DFT results

compound; space group; system; observed; functional; remark; result
ordered K0.5Na0.5SrCl3; R3, rhombohedral; -; -; PBEsol; -; "shear modulus (Hill average) 7.74 GPa; Young's modulus (Hill average) 20.83 GPa; elastic constant C11 33.92 GPa; elastic constant C12 19.89 GPa; elastic constant C13 17.46 GPa"
Ca2AgPd3Al4; P-4m2, tetragonal; -; -; PET-OMAD-S (machine-learned potential); -; "shear modulus (Hill average) 21.37 GPa; Young's modulus (Hill average) 59.21 GPa; elastic constant C11 106.4 GPa; elastic constant C12 63.92 GPa; elastic constant C13 81.77 GPa; elastic constant C33 116.5 GPa"
SeO2; Fm-3m, cubic; -; -; MACE-MPA-0+D3(BJ) (machine-learned potential); -; "shear modulus (Hill average) 33.16 GPa; Young's modulus (Hill average) 92.60 GPa; energy relative to the P1 structure 665.1 meV/atom; Poisson's ratio (Hill average) 0.396; longitudinal speed of sound in a polycrystal 5.961 km/s; transverse speed of sound in a polycrystal 2.469 km/s"
BeAg2SiS4; C2; C2 order; -; PET-OMAD-S (machine-learned potential); -; "shear modulus (Hill average) 15.44 GPa; Young's modulus (Hill average) 42.82 GPa; highest zone-centre vibration of the computed cell 665.1 cm⁻¹; energy relative to the I-4 order 96.79 meV/atom; Poisson's ratio (Hill average) 0.386; longitudinal speed of sound in a polycrystal 4.446 km/s"
NiAuAgSn2; P3m1, trigonal; -; -; PET-OMat-S (machine-learned potential); -; "shear modulus (Hill average) 6.23 GPa; Young's modulus (Hill average) 18.25 GPa; elastic constant C11 93.95 GPa; elastic constant C12 91.96 GPa; elastic constant C13 69.33 GPa; elastic constant C33 108.3 GPa"
NaYIn2Br6; R3; -; -; PET-OMat-S (machine-learned potential); -; "shear modulus (Hill average) 5.32 GPa; Young's modulus (Hill average) 14.13 GPa; elastic constant C11 21.78 GPa; elastic constant C12 13.86 GPa; elastic constant C13 8.87 GPa; elastic constant C33 18.49 GPa"
Na9PTe3; Pm-3m, cubic; -; -; PET-OMat-S (machine-learned potential); -; "shear modulus (Hill average) 11.77 GPa; Young's modulus (Hill average) 29.76 GPa; elastic constant C11 31.29 GPa; elastic constant C12 15.96 GPa; elastic constant C44 15.68 GPa; Poisson's ratio (Hill average) 0.265"
ScSbTe; P4/nmm, tetragonal; -; -; PBEsol; -; "shear modulus (Hill average) 36.12 GPa; Young's modulus (Hill average) 92.82 GPa; elastic constant C11 119.5 GPa; elastic constant C12 75.26 GPa; elastic constant C13 32.63 GPa; elastic constant C33 130.0 GPa"
AuAlGeSe4; I-4; on the lattice of AuAlSiSe4; -; r2SCAN; -; "shear modulus (Hill average) 20.87 GPa; Young's modulus (Hill average) 54.51 GPa; elastic constant C11 64.68 GPa; elastic constant C12 33.33 GPa; elastic constant C13 39.90 GPa"
Sr4Sb2O; I4mm, tetragonal; -; -; vdW-DF2; -; "shear modulus (Hill average) 24.51 GPa; Young's modulus (Hill average) 60.04 GPa; elastic constant C11 81.04 GPa; elastic constant C12 19.02 GPa; elastic constant C13 22.61 GPa"
ordered InSb0.6As0.4; C2, monoclinic; -; -; PBEsol; -; "shear modulus (Hill average) 22.42 GPa; Young's modulus (Hill average) 58.08 GPa; Poisson's ratio (Hill average) 0.295; Vickers hardness (empirical estimate) 3.385 GPa; longitudinal speed of sound in a polycrystal 3.691 km/s; transverse speed of sound in a polycrystal 1.989 km/s"
TiMnPd6; P4/mmm, tetragonal; -; -; PBEsol; -; "shear modulus (Hill average) 80.23 GPa; Young's modulus (Hill average) 211.4 GPa; elastic constant C11 255.1 GPa; elastic constant C12 160.4 GPa; elastic constant C13 162.1 GPa; elastic constant C33 255.2 GPa"
LiRuPb2O6; R3; -; -; MACE-MPA-0 (machine-learned potential); doubtful: it relaxed to a cell whose proportions differ from the given one's by over 8%; "shear modulus (Hill average) 25.23 GPa; Young's modulus (Hill average) 62.02 GPa; elastic constant C11 121.5 GPa; elastic constant C12 51.83 GPa; elastic constant C13 19.16 GPa; elastic constant C33 27.13 GPa"
C15 TaV2; -; -; "shear modulus = 47.8 GPa (10 K, resonant ultrasound spectroscopy), Poisson's ratio = 0.375 (300 K, resonant ultrasound spectroscopy); TaV2 (alloy, Im-3m): Young's modulus = 143.8 GPa (295 K, resonant ultrasound spectroscopy)"; MACE-MPA-0 (machine-learned potential); -; "shear modulus (Hill average) 98.19 GPa; Young's modulus (Hill average) 255.8 GPa; elastic constant C11 352.2 GPa; elastic constant C12 147.8 GPa; elastic constant C44 95.60 GPa; Poisson's ratio (Hill average) 0.302"
TiSiO4; I-4m2, tetragonal; -; -; MACE-MPA-0 (machine-learned potential); -; "shear modulus (Hill average) 87.88 GPa; Young's modulus (Hill average) 231.0 GPa; elastic constant C11 315.6 GPa; elastic constant C12 147.2 GPa; elastic constant C13 160.2 GPa; elastic constant C33 297.7 GPa"
ZnAl4As4S; R3m, rhombohedral; -; -; PET-OMAD-S (machine-learned potential); -; "shear modulus (Hill average) 35.28 GPa; Young's modulus (Hill average) 90.15 GPa; elastic constant C11 122.0 GPa; elastic constant C12 44.19 GPa; elastic constant C13 36.42 GPa; elastic constant C33 130.8 GPa"
CuAlBr4; I-4; -; -; r2SCAN; -; "shear modulus (Hill average) 7.42 GPa; Young's modulus (Hill average) 18.06 GPa; elastic constant C11 16.51 GPa; elastic constant C12 2.98 GPa; elastic constant C13 10.42 GPa"
Ga3BP4; I-42m, tetragonal; I-42m order; -; PET-OMAD-S (machine-learned potential); -; "shear modulus (Hill average) 55.82 GPa; Young's modulus (Hill average) 139.9 GPa; highest zone-centre vibration of the computed cell 627.6 cm⁻¹; energy relative to the P-4m2 order -52.10 meV/atom; Poisson's ratio (Hill average) 0.254; Vickers hardness (empirical estimate) 8.428 GPa"
Zn2Al2S2Se3; P-3m1, trigonal; -; -; r2SCAN+D3(BJ); -; "shear modulus (Hill average) 24.07 GPa; Young's modulus (Hill average) 61.02 GPa; elastic constant C11 116.1 GPa; elastic constant C12 41.62 GPa; elastic constant C13 14.31 GPa"
CoNiAl2; P21/m, monoclinic; -; -; PET-OMat-S (machine-learned potential); -; "shear modulus (Hill average) 65.67 GPa; Young's modulus (Hill average) 170.9 GPa; Poisson's ratio (Hill average) 0.301; longitudinal speed of sound in a polycrystal 6.340 km/s; transverse speed of sound in a polycrystal 3.380 km/s; elastic Debye temperature 485.8 K"
In6AlSb7; R3, rhombohedral; -; -; vdW-DF3-opt1; -; "shear modulus (Hill average) 19.96 GPa; Young's modulus (Hill average) 51.88 GPa; elastic constant C11 73.78 GPa; elastic constant C12 30.22 GPa; elastic constant C13 25.76 GPa; elastic constant C33 77.69 GPa"
BaCuGa2; Cmcm; -; -; PET-OMAD-S (machine-learned potential); -; "shear modulus (Hill average) 22.90 GPa; Young's modulus (Hill average) 59.44 GPa; Poisson's ratio (Hill average) 0.297; longitudinal speed of sound in a polycrystal 3.522 km/s; transverse speed of sound in a polycrystal 1.891 km/s; elastic Debye temperature 224.2 K"
Pt5Cu3; Cmmm; -; -; EAM (force field); -; "shear modulus (Hill average) 62.58 GPa; Young's modulus (Hill average) 171.9 GPa; Poisson's ratio (Hill average) 0.373; longitudinal speed of sound in a polycrystal 4.134 km/s; transverse speed of sound in a polycrystal 1.860 km/s; elastic Debye temperature 263.1 K"
YTi3N4; P63/mmc, hexagonal; -; -; PET-OMAD-S (machine-learned potential); -; "shear modulus (Hill average) 144.4 GPa; Young's modulus (Hill average) 358.9 GPa; elastic constant C11 405.9 GPa; elastic constant C12 136.7 GPa; elastic constant C13 151.8 GPa; elastic constant C33 401.2 GPa"
ScSiO; R-3m, rhombohedral; -; -; MACE-MPA-0 (machine-learned potential); -; "shear modulus (Hill average) 45.88 GPa; Young's modulus (Hill average) 112.7 GPa; elastic constant C11 128.6 GPa; elastic constant C12 31.80 GPa; elastic constant C13 45.61 GPa; elastic constant C33 118.5 GPa"
In4B2N4AsP; Cm, monoclinic; -; -; PET-OMat-S (machine-learned potential); -; "shear modulus (Hill average) 52.65 GPa; Young's modulus (Hill average) 136.8 GPa; Poisson's ratio (Hill average) 0.299; longitudinal speed of sound in a polycrystal 5.546 km/s; transverse speed of sound in a polycrystal 2.968 km/s; elastic Debye temperature 401.2 K"
ordered CaCuCrTe0.5S2.5; Pm, monoclinic; -; -; r2SCAN; -; "shear modulus (Hill average) 31.53 GPa; Young's modulus (Hill average) 81.28 GPa; largest spin moment on one atom 3.015 μB; Poisson's ratio (Hill average) 0.289; longitudinal speed of sound in a polycrystal 4.989 km/s; transverse speed of sound in a polycrystal 2.718 km/s"
BaCdGeS4; P21/m; -; -; PET-OMAD-S (machine-learned potential); -; "shear modulus (Hill average) 14.26 GPa; Young's modulus (Hill average) 37.04 GPa; Poisson's ratio (Hill average) 0.299; longitudinal speed of sound in a polycrystal 3.371 km/s; transverse speed of sound in a polycrystal 1.806 km/s; elastic Debye temperature 206.9 K"
MgHg2SSe2; Cmc21, orthorhombic; -; -; r2SCAN; -; "shear modulus (Hill average) 15.31 GPa; Young's modulus (Hill average) 41.87 GPa; Poisson's ratio (Hill average) 0.367; longitudinal speed of sound in a polycrystal 3.409 km/s; transverse speed of sound in a polycrystal 1.562 km/s"
Co2C; Pbcn; -; -; SevenNet-l3i5 (machine-learned potential); -; "shear modulus (Hill average) 45.94 GPa; Young's modulus (Hill average) 129.8 GPa; Poisson's ratio (Hill average) 0.413; longitudinal speed of sound in a polycrystal 6.310 km/s; transverse speed of sound in a polycrystal 2.429 km/s; elastic Debye temperature 390.9 K"
Pd2PtNi9; P4/mmm, tetragonal; -; -; EAM (force field); -; "shear modulus (Hill average) 66.13 GPa; Young's modulus (Hill average) 176.6 GPa; elastic constant C11 229.5 GPa; elastic constant C12 154.9 GPa; elastic constant C13 153.2 GPa; elastic constant C33 225.8 GPa"
Ta2NiAs; P21/m, monoclinic; -; -; MACE-MPA-0 (machine-learned potential); -; "shear modulus (Hill average) 84.72 GPa; Young's modulus (Hill average) 226.3 GPa; Poisson's ratio (Hill average) 0.335; longitudinal speed of sound in a polycrystal 5.029 km/s; transverse speed of sound in a polycrystal 2.503 km/s; elastic Debye temperature 337.5 K"